Calculated properties

r²SCAN+rVV10 fit to orders predicts that Cr2S2BrCl (P3m1) (transition: Curie) has a θCW (fit to energies of magnetic configurations) of 546 K and a spin-wave bandwidth (total-energy mapping method) of 140 meV. r²SCAN+rVV10 gives Cr₂CClF (P2/m, no. 10) a largest atom-resolved magnetic moment of 2.42 μ_B and a saturation magnetization of 0.00 T. r²SCAN predicts that ThUOs₆B₂ (Fm-3m, no. 225) has a theoretical density of 17.97 g cm⁻³, a decomposition energy (negative if stable) of 129 meV atom⁻¹, a cohesive energy per atom of 7.49 eV/atom and a total density of states (TDOS) at EF of 0.41 per eV per atom. r²SCAN gives Ba(BF₄)₂ (barium tetrafluoroborate) (Fm-3m, no. 225) a theoretical density of 2.48 g cm⁻³. PBEsol gives ZnBe2N2 (I4/mmm) a theoretical density of 3.69 g cm⁻³. r²SCAN gives RaSrSnO₄ (P4/nmm, no. 129) a theoretical density of 7.29 g cm⁻³, a decomposition energy (negative if stable) of 10 meV atom⁻¹ and a cohesive energy per atom of 5.11 eV/atom. PBE predicts that BaSe₂ (barium diselenide) (C2/c, no. 15) has a volume of 33.9 Å3/atom. In experiments on it, the volume is 33.10 Å³/atom (diffraction). r²SCAN gives Ta6CN2 (P312) a bulk modulus B0 of 297 GPa. r²SCAN gives SrBeO2 (I-42d) a formation energy of -2.81 eV/atom. r²SCAN+rVV10 gives ReNCl₄ (rhenium nitride tetrachloride) (I4, no. 79) a computed Eg^dir of 1.36 eV. r²SCAN+U gives CaVSiO5 (C2/c) a formation energy of -3.06 eV/atom. r²SCAN predicts that Fe₂NiPt (P4/mmm, no. 123) has a volume of 12.6 Å3/atom. optB86b-vdW predicts that LuOCl (lutetium oxychloride) (Pmmn, no. 59) has a volume of 20.8 Å3/atom. HSE06 gives BaSrPdO₃ (Imm2, no. 44) a computed Eg of 2.04 eV. r²SCAN predicts that Sr₃PbI₄F₄ (P4mm, no. 99) has an electronic dielectric permittivity εel (r2SCAN meta-GGA) of 4.06. PBE predicts that YTa₂B₃ (Cmcm, no. 63) (non-spin-polarized) has a formation energy of -0.68 eV/atom. r²SCAN predicts that Fe₅CoP₂ (P1, no. 1) has a volume of 11.2 Å3/atom. r²SCAN gives HgCd₂F₆ (I4/mmm, no. 139) a formation energy of -2.20 eV/atom. r²SCAN gives NaPt₄Bi (F-43m, no. 216) a volume of 18.3 Å3/atom. PBE force theorem, Monte Carlo predicts that zinc-blende CoO (F-43m) (transition: Néel) has a T_N (magnetic force theorem) of 82 K. As measured, CoO (phase not stated) has a Néel temperature of 293 K (single crystal, simultaneous cubic to pseudo-tetragonal structural transition). r²SCAN linear response, Monte Carlo gives KLiMn₂P₂ (P4/nmm, no. 129) (transition: Néel) a linear-response Néel temperature TN of 350 K. r²SCAN+rVV10 predicts that BaPd₃O₆ (C2/m, no. 12) has a volume of 15.2 Å3/atom. r²SCAN predicts that MnCuAsS (Cmcm) has a volume of 19.4 Å3/atom. r²SCAN predicts that WRuB₄ (P-6m2, no. 187) has a formation energy of -0.31 eV/atom. r²SCAN+rVV10 gives Cs3Si2Cl11 (P-42m) a computed Eg of 4.03 eV. HSE06 predicts that PdSe₆Cl₂ (P2₁/c, no. 14) has a computed Eg of 1.92 eV. PBE gives Cd₅Au₂I₁₀Br₂ (C2, no. 5) a theoretical density of 2.58 g cm⁻³, a decomposition energy (negative if stable) of 10 meV atom⁻¹ and a cohesive energy per atom of 1.89 eV/atom. r²SCAN gives CaAu₅In (I-4m2, no. 119) a formation energy of -0.47 eV/atom. r²SCAN+U predicts that alpha-copper pyrovanadate has a formation energy of -1.79 eV/atom. r²SCAN gives Mg₂Cu₃Al (R-3m, no. 166) a formation energy of -0.23 eV/atom. r²SCAN gives TlMo6Se8 (R-3) a theoretical density of 7.02 g cm⁻³, a decomposition energy (negative if stable) of 44 meV atom⁻¹, a cohesive energy per atom of 4.34 eV/atom and a total density of states (TDOS) at EF of 0.59 per eV per atom. HSE06 gives NaReO₄ (sodium perrhenate) (Cmcm, no. 63) a computed Eg of 6.09 eV.